Simulation summary

Formula; Symmetry; Case; observed; Theory; Remark; Result
ThCr2Si2-type SrCo2P2; -; -; a = 3.776, c = 11.625 Å (synchrotron powder X-ray diffraction at 10 K); GGA-PBEsol; -; "lattice parameter a 3.735 Å; cell length c 11.46 Å; density 5.555 g/cc; mean distance to the closest neighbouring atom 2.386 Å; minimum nearest-neighbour distance 2.196 Å"
1T-HfS2; P-3m1; -; a = 3.629 Å (single crystal, 290 K, single-crystal X-ray diffraction), density = 6.03 g/cm³ (hexagonal, theoretical density); r2SCAN+D3(BJ); -; "lattice parameter a 3.629 Å; cell length c 5.878 Å; density 6.008 g/cc; mean distance to the closest neighbouring atom 2.540 Å; average distance between Hf and its 6 nearest neighbours 2.540 Å"
Li3BiS3; R3c; -; -; GGA-PBEsol; -; "lattice parameter a 10.75 Å; cell length c 8.007 Å"
Sr2ZnN2; I4/mmm; -; a = 3.857, c = 12.935 Å (diffraction); GGA-PBEsol; -; "lattice parameter a 3.827 Å; cell length c 12.71 Å; density 4.793 g/cc; mean distance to the closest neighbouring atom 2.101 Å; average distance between Sr and its 5 nearest neighbours 2.674 Å"
ordered InP0.6Sb0.4; Cm; -; -; r²SCAN; -; "lattice parameter a 7.524 Å; lattice parameter b 21.89 Å; cell length c 4.348 Å"
ordered Sn0.75Ge0.25O2; Immm; -; -; DFT-LDA; -; "lattice parameter a 6.237 Å; lattice parameter b 6.568 Å; cell length c 6.584 Å; density 6.855 g/cc; mean distance to the closest neighbouring atom 1.953 Å; average distance between Ge and its 6 nearest neighbours 1.919 Å"
Pd2Se3S; P21; Te substituting for S, 1 in 4; -; rev-vdW-DF2; -; "lattice parameter a 5.955 Å; lattice parameter b 5.873 Å; cell length c 7.160 Å; average distance from the dopant site to its 3 nearest neighbors 2.603 Å; change in cell volume per atom 1.816 %"
Zn3S2Se; Imm2; zinc-site aluminum (next to 2 S and 2 Se), site fraction 1/15; -; GGA-PBEsol; -; "lattice parameter a 3.881 Å; lattice parameter b 11.63 Å; cell length c 5.480 Å; average distance from the dopant site to its 4 nearest neighbors 2.355 Å; change in cell volume per atom 1.835 %"
YCuOS; Pmm2; F substituting for O, under +1.6% of biaxial strain in the (001) plane (on the ordered crystal's own axes), 1 in 8; -; GGA-PBEsol; -; "lattice parameter a 3.880 Å; lattice parameter b 4.301 Å; cell length c 3.997 Å; average distance from the dopant site to its 4 nearest neighbors 2.657 Å; change in cell volume per atom -0.738 %"
Ba2ZrSnO6; P4/mmm; -; -; GGA-PBEsol; -; "lattice parameter a 5.857 Å; cell length c 4.172 Å; density 6.735 g/cc; mean distance to the closest neighbouring atom 2.242 Å; average distance between Ba and its 12 nearest neighbours 2.936 Å"
indium arsenide (InAs); I-4m2; -1.5% biaxial strain in the (001) plane; -; GGA-PBEsol; -; "lattice parameter a 4.243 Å; cell length c 6.186 Å"
zinc blende Si0.5Ge0.5; F-43m; silicon-site manganese, site fraction 1/27; -; GGA-PBE; -; "lattice parameter a 5.615 Å; average distance from the dopant site to its 4 nearest neighbors 2.440 Å; change in cell volume per atom 0.174 %"
In6TeSe2S3; Cm; -; -; PBE+D3(BJ); -; "lattice parameter a 6.945 Å; lattice parameter b 12.03 Å; cell length c 8.590 Å; density 5.143 g/cc; mean distance to the closest neighbouring atom 2.617 Å; interaxial angle β in the conventional cell 105.5 degrees"
HfTiTa2Nb2C6; P3m1; W substituting for Hf, 1 in 4; -; GGA-PBEsol; -; "lattice parameter a 3.139 Å; cell length c 15.34 Å; average distance from the dopant site to its 6 nearest neighbors 2.215 Å; change in cell volume per atom -0.810 %"
ScNbS2Se2; P3m1; selenium-site iodine (next to 3 Nb), site fraction 1/8; -; PBE+D3(BJ); -; "lattice parameter a 3.427 Å; cell length c 12.44 Å; average distance from the dopant site to its 3 nearest neighbors 2.858 Å; change in cell volume per atom 3.820 %"
Sr4Bi3; I-43d; bismuth-site indium, dopant: In, 8.33%; -; GGA-PBE; doubtful: the cells may differ in a second way, such as a distortion that only some of them made, so their differences needn't come from the stated change; "lattice parameter a 10.26 Å; average distance from the dopant site to its 8 nearest neighbors 3.666 Å; change in cell volume per atom 1.365 %"